GW (G0W0@PBEsol) gives Hf3Si2GeN8 (space group Cm, monoclinic) (at a pressure of 10 GPa) a calculated band gap of 1.53 eV.
r²SCAN gives Fe3Sn (space group Pm-3n) a volume of 14.1 Å³ per atom. In experiments on Fe3Sn (P63/mmc), the volume is 13.98 Å³/atom (diffraction).
MACE-MPA-0 (machine-learned potential) gives TiMo2AlC2 (space group P63/mmc) (remark: without LO-TO splitting) a highest zone-center phonon of 604 cm⁻¹. In experiments on it, the highest zone-centre phonon is 704.2 cm⁻¹ (powder, Raman).
PET-OMAD-S+D3(BJ) (machine-learned potential) predicts that CaP4 (space group P21/c) (remark: without LO-TO splitting) has a highest zone-center phonon of 476 cm⁻¹.
DD-r2SCANH predicts that tungsten diselenide (WSe2) (space group P-6m2, hexagonal) (at a pressure of 4 GPa) has a calculated smallest direct gap of 2.283 eV. Measurements on WSe2 (P63/mmc) find a smallest direct gap of 1.69 eV (as the energy of the A exciton, extrapolated to 0 K, by reflectance contrast spectroscopy, on a flake 20 nm thick).
PBEsol gives AlNi5 (space group Pmmn, orthorhombic) a lowest optical phonon at the zone centre (negative if imaginary) of 96.17 cm⁻¹.
GLLB-SC predicts that ordered CsPbI0.75Cl2.25 (space group Pm, monoclinic) (ε_biax = +2% in the (100) plane) has a calculated smallest direct gap of 4.682 eV.
PBEsol predicts that TaZr3C2 (space group Pm, monoclinic) (remark: doubtful: the cells may differ in a second way, such as a distortion that only some of them made, so their differences needn't come from the stated change) has an energy relative to the P-3m1 order of -0.340 meV/atom.